DFT results

Calculations on Hf3Sb2S3(10-11) (P-62m, No. 189) (thickness t = 10.0 Å) with PBEsol yield a WF of 5.10 eV.
With PBE, we obtain for MnP-type zirconium monotelluride(010) (thickness t = 5.7 Å) a surface formation energy of 0.89 J m-2.
With LDA, we obtain for antimony on the arsenic site (Sb(As)) in Ga2AsBi (R3m, No. 160) (1-in-13 replacement) a density of states within about 0.4 eV of the Fermi energy of 0.122 states/eV per atom.
Calculations on ZnSiPAs(010) (Cc, No. 9) (thickness t = 7.7 Å) with r2SCAN yield an average nearest-neighbor distance of 2.294 Å, a distance between the top and bottom atomic planes of the slab of 6.641 Å and a minimum atomic pair distance r_min of 2.232 Å.
Calculations on monoclinic KO3Cl(010) (thickness t = 5.6 Å) with HSE06@PBE yield an ionization potential (IP) of 7.98 eV.
Calculations on a sheet of Y3I2Cl with r2SCAN yield a WF of 4.36 eV.
Calculations on MgSnZn8O10 (P-4, No. 81) with PBEsol yield an E_f of -1.54 eV per atom.
Calculations on platinous sulfide(101) (P42/mmc, No. 131) (thickness t = 15.1 Å) with HSE06 yield an ionization potential (IP) of 6.13 eV.
Calculations on Ti substituting for Y in NaYF4 (R-3m) (1 in 4) with PBE yield an a of 3.890 Å and a ⟨d⟩ from the doped site to its 8 NNs of 2.171 Å.
Calculations on chlorine on the oxygen site (Cl(O)) (site 2 of 4) in Ga2Al2SnO8 (C2/m, No. 12) (6.25% Cl-doped) with r2SCAN yield an a of 12.09 Å, a b lattice parameter of 3.097 Å, a length of lattice vector c of 9.525 Å, a ⟨d⟩ from the doped site to its 3 NNs of 2.470 Å and a per-atom volume change ΔV/V0 of 7.430 %.
With LDA, we obtain for a neutral oxygen vacancy defect (Vac(O)) in a sheet of tin(II) oxide (36-atom cell, O-rich growth conditions) a formation enthalpy of 4.22 eV.
Calculations on gallium on the tungsten site (Ga(W)) in hexagonal tungsten(IV) sulfide (doped at 1 in 8, biaxially strained by +4.5% in the (0001) plane) with PBE (remark: doubtful: it includes the strain energy of another functional's geometry) yield a substitution energy E_sub of 3.98 eV.
With PBE, we obtain for the (010) surface of Ti2SO (Imm2) (12.2 Å film) (remark: doubtful: it includes the strain energy of another functional's geometry) a surface formation energy of 0.98 J m-2.
With PBE, we obtain for FeNi3B2(110) (Fmm2, No. 42) (thickness t = 5.4 Å) a WF of 4.60 eV.
Calculations on a neutral Mg vacancy in rutile MgF2 (P42/mnm) (under -2.4% of biaxial strain in the (001) plane, 24-atom cell, Mg-rich) with MACE-MPA-0 (machine-learned potential) yield a formation enthalpy of 12.58 eV.
Calculations on Y2AsPO8 (I-4m2) with LDA yield a mh* (harmonic average over directions) of 2.916 m₀, a Voigt–Reuss–Hill shear modulus of 60.39 GPa, an E_Hill of 160.7 GPa, a maximum zone-centre vibrational frequency of the computational cell of 1027 cm-1, a ν (Hill average) of 0.330 and a polycrystalline longitudinal elastic wave velocity vl of 7.126 km/s.
Calculations on AuPdSn2(11-20) (P-3m1, No. 164) (thickness t = 8.5 Å) with PBE yield an average nearest-neighbor distance of 2.747 Å, a distance between the top and bottom atomic planes of the slab of 6.364 Å and a minimum atomic pair distance r_min of 2.682 Å.
Calculations on CrNb2CN2(010) (Imm2, No. 44) (thickness t = 4.3 Å) with r2SCAN yield a density of states within about 0.2 eV of the Fermi energy of 0.380 states/eV per atom, a DOS spin polarization near EF of -45.48 % and a maximum local spin moment of 3.048 μB.
Calculations on L12 Fe3Pd (Pm-3m) with PBE yield an atomic volume of 13.0 Å3/atom. Experiment gives it a volume of 13.91 Å³/atom (diffraction).
With PBE, we obtain for hafnium on the zirconium site (Hf(Zr)) in ZrTiSi4 (P21/m, No. 11) (1-in-4 replacement) a density of states within about 0.4 eV of the Fermi energy of 0.278 states/eV per atom.
Calculations on calcium subnitride(11-20) (R-3m, No. 166) (thickness t = 9.0 Å) with r2SCAN (remark: doubtful: it includes the strain energy of another functional's geometry) yield a surface formation energy of 0.96 J m-2.
With PBEsol, we obtain for the (010) surface of InAl2P3 (Imm2) (11.9 Å film) a calculated band gap Eg of 1.03 eV.
Calculations on Ta2Nb3N5 (P-6m2, No. 187) with PBEsol yield a density of states within about 0.4 eV of the Fermi energy of 0.102 states/eV per atom.
Calculations on antimony on the sulfur site (Sb(S)) in hexagonal cadmium monosulfide (1-in-18 replacement) with RPBE yield a total magnetic moment per cell of 1 μB and a maximum local spin moment of 0.468 μB.